Simulation summary

PBEsol run on NaScZn4As4 (#10) finished: cell volume per atom = 19.1 Å3/atom
PBEsol run on rutile zinc(II) fluoride (#136) finished: cell volume per atom = 11.6 Å3/atom [measured: volume = 11.55 Å³/atom (diffraction)]
PBE+U run on K3GdF6 (#14) finished: cell volume per atom = 19.9 Å3/atom
r2SCAN run on WAl (#65) finished: cell volume per atom = 15.2 Å3/atom
PBE run on Fe3TeO6 (#146) finished: cell volume per atom = 11.4 Å3/atom
r²SCAN+rVV10 run on ordered SnS0.25Se0.75 (#6) finished: cell volume per atom = 26.7 Å3/atom
PBE+D3(BJ) run on PbSb4Te7 (#164) finished: cell volume per atom = 31.8 Å3/atom
LDA run on ScSb3SeTe5 (#6) finished: cell volume per atom = 29.4 Å3/atom
PET-MAD-S 1.6 (machine-learned potential) run on RuGe2 (#64), under biaxial strain of -1% in the (001) plane finished: cell volume per atom = 15.8 Å3/atom
PET-OMat-S (machine-learned potential) run on LiMnAu2 (Fm-3m), at 2 GPa finished: cell volume per atom = 15.5 Å3/atom
MACE-MPA-0 (machine-learned potential) run on HfTi2WO8 (#44) finished: cell volume per atom = 11.7 Å3/atom
GFN1-xTB (tight binding) run on ordered W0.25Mo0.75S2 (#187), under biaxial strain of -0.8% in the (0001) plane (remark: doubtful: it relaxed to a cell whose proportions differ from the given one's by over 8%) finished: cell volume per atom = 17.3 Å3/atom